First-principles data

ordered Sn0.5Ge0.5O2 (100) in Cmmm, 6.5 Å thick layer by PET-MAD-S 1.6 (machine-learned potential) => surface energy per unit area 1.1 J/m²
Li3As (111) in Pm-3m, 9.1 Å thick layer by RPBE => E_vac − EF 3.6 eV
ordered PbSn2Se1.5Te1.5 (110) in P2/m, 7.6 Å thick layer by SevenNet-0 (machine-learned potential) => surface energy per unit area 0.2 J/m²
PtSnMoSe6 in R3, nanosheet, layer number N = 1 by r²SCAN+rVV10 => hole conductivity effective mass (directional harmonic mean) 0.471 mₑ
Ti3IrSi4 in Pm, Bi at the Si position (BiSi) (site 4 of 4), dopant: Bi, 6.25% by DFT-LDA => average DOS within approximately ±0.4 eV of the Fermi level 0.559 states/eV per atom
B2 LuIr by DFT (r2SCAN) => lattice parameter a 3.342 angstrom; vs experimental value: a = 3.332 Å (diffraction)
ordered In0.5Ga0.25Al0.25N (11-20) in P3m1, 5.1 Å thick layer by r²SCAN+D3(BJ) => ionization potential (IP) 5.4 eV
Al, thin (0001)-oriented layer, ca. 12 Å thick, outermost aluminum exchanged for copper by DFT (PBE) (remark: doubtful) => average DOS within approximately ±0.2 eV of the Fermi level 0.329 states/eV per atom
LiBeAs (001) in P4/nmm, 6.1 Å thick layer by PBE0@PBE => calculated band gap Eg 2.6 eV
Hf3Ru3As2P in P3, Sb at the As position (SbAs) (next to 3 Hf and 6 Ru), on 1 of 6 sublattice sites by DFT (PBEsol) => average DOS within approximately ±0.4 eV of the Fermi level 0.479 states/eV per atom
ordered In0.5Ga0.5Sb in P3m1 by DFT (PBEsol) => ΔEf -0.1 eV atom⁻¹
ScIn3O6 in R3 by SevenNet-0 (machine-learned potential) => V/N 13 Å³ per atom
In3Ga3Se4Te2 in Cm, nanosheet, layer number N = 1 by DFT-LDA (remark: doubtful) => ionization potential (IP) 5.9 eV
YSc2In3N6 in C2/m, (100) surface, 20.9 Å film by DFT (PBEsol) => calculated minimum vertical band gap 1.843 eV
NbSe2 in P6_3/mmc, nanosheet, 2 layers thick by PBE+D3(BJ) => energy of cleavage 0.7 J/m²
ordered Cd0.5Mg0.5AlGaO4 in Imm2 by r²SCAN+D3(BJ) (remark: doubtful: it includes the strain energy of another functional's geometry) => ΔEf -2.5 eV atom⁻¹
Hf2TiS3Se3 in Cm, nanosheet, 2 layers thick by hybrid DFT (HSE06) => ionization potential (IP) 6.1 eV
chalcopyrite BeSiAs2 (110) in I-42d, 7.5 Å thick layer by HSE06@PBE => E_vac − E_CBM 4.4 eV
FeTi2S2Se2 (001) in C2/m, 10.5 Å thick layer by MACE-MPA-0 (machine-learned potential) => surface energy per unit area 1.0 J/m²
FeB-type YNi (010), 8.2 Å thick layer by DFT (PBE) => E_vac − EF 3.4 eV
alpha-NaHg by DFT (PBE) => average DOS within approximately ±0.2 eV of the Fermi level 0.392 states/eV per atom
R8 Ge (10-10) in R-3, 3.6 Å slab, dangling bonds saturated with H by DFT (PBE) => E_vac − E_CBM 3.2 eV
ordered W0.5Mo0.5Si2 in P2_1/m, Al at the Si position (AlSi) (next to 2 Mo, 5 Si and 3 W), on 1 of 16 sublattice sites by DFT (PBEsol) => lattice parameter a 4.539 angstrom, lattice constant b 4.524 angstrom, unit-cell edge length c 7.844 angstrom, mean distance between the dopant and its 10 nearest neighbours 2.634 angstrom, per-atom volume change ΔV/V0 0.660 %
wurtzite AlP (10-10), 13.4 Å thick layer by optB88-vdW => ionization potential (IP) 5.9 eV
CsSbO2 in C2/c, (001) surface, 4.7 Å film by BLYP+D3 => surface energy per unit area 0.3 J/m²
Mn3Ge (111) in Pm-3m, 8.3 Å thick layer by DFT (PBEsol) => E_vac − EF 4.7 eV
Li2TaNbO6 in Amm2, (010) surface, 6.6 Å film by DFT (PBE) => E_vac − E_CBM 3.9 eV
ordered WS1.25Se0.75 in Cm, nanosheet, layer number N = 1 by HSE06@PBE => calculated band gap Eg 2.4 eV
Mo2ReS5Se in Cm, sheet, 1 layer by DFT-LDA => energy of cleavage 0.4 J/m²
ferroelectric LiTaO3 in R3c by MACE-MPA-0+D3(BJ) (machine-learned potential) => ΔEf -2.9 eV atom⁻¹; vs experimental value: formation enthalpy -1416 kJ/mol, or -2.935 eV/atom (rhombohedral, powder, 298 K, oxide melt solution calorimetry with thermochemical cycle)
δ3-MoN by PW91 => average DOS within approximately ±0.4 eV of the Fermi level 0.400 states/eV per atom
TiSiC2 (10-10) in P6_3mc, 8.4 Å thick layer by DFT-LDA => calculated minimum vertical band gap 0.626 eV